DFT results

Compound; Symmetry; System; Method; Remark; Average volume per atom [Å3/atom]; measured
CaRuO3; I4/mcm; -; DFT-PBE; -; 11.7; CaRuO3 (Pnma): volume 11.29 Å³/atom (diffraction)
monoclinic Ge₁₁Si₃; Cm, no. 8; -; GFN1-xTB (tight binding); -; 23.8; -
tetragonal HZO; P-4m2, no. 115; +0.8% biaxial strain in the (001) plane; PET-OMat-S (machine-learned potential); -; 11.5; -
rhombohedral ZnHg₆SeTe₆; R3m, no. 160; -; PET-OMAD-S (machine-learned potential); -; 32.9; -
rhombohedral Mn₄PdPt; R-3m, no. 166; -; DFT-PBE; not the ground state; 17.0; -
monoclinic GaInAs₂; Cm, no. 8; -2% biaxial strain in the (001) plane; PET-MAD-S 1.6 (machine-learned potential); -; 24.8; -
Ba2HfPbO6; P4/mmm; -; DFT-r2SCAN; -; 15.1; -
tetragonal LaOCl; P4/nmm; -1.5% biaxial strain in the (001) plane; DFT-PBEsol; -; 18.7; unstrained LaOCl (P4/nmm): volume 19.47 Å³/atom (293 K, diffraction)
orthorhombic SI; Aea2, no. 41; -; PET-OMAD-S+D3(BJ) (machine-learned potential); -; 27.6; -
tetragonal Ti₃Zr₂N₅; I4/mmm, no. 139; -; PET-MAD-S 1.6 (machine-learned potential); -; 10.7; -
ZrGe; Cmcm; -; DFT-PBE; -; 21.6; -
monoclinic Al₃InN₄; Cm, no. 8; -; PET-MAD-S 1.6 (machine-learned potential); -; 11.6; -
L12 Ni₃Fe; -; +0.5% uniaxial strain along [001]; DFT-PBEsol; -; 10.6; unstrained Ni3Fe (Pm-3m): volume 11.14 Å³/atom (diffraction)
Co3InSnS2; R-3m; +1.5% biaxial strain in the (11-20) plane; PET-OMat-S (machine-learned potential); -; 16.1; -
monoclinic ReMoS₄; Cm, no. 8; -; PBE+D3(BJ); -; 17.0; -
orthorhombic VCoAs₂; Pmn2₁, no. 31; -; DFT-PBEsol; -; 14.1; -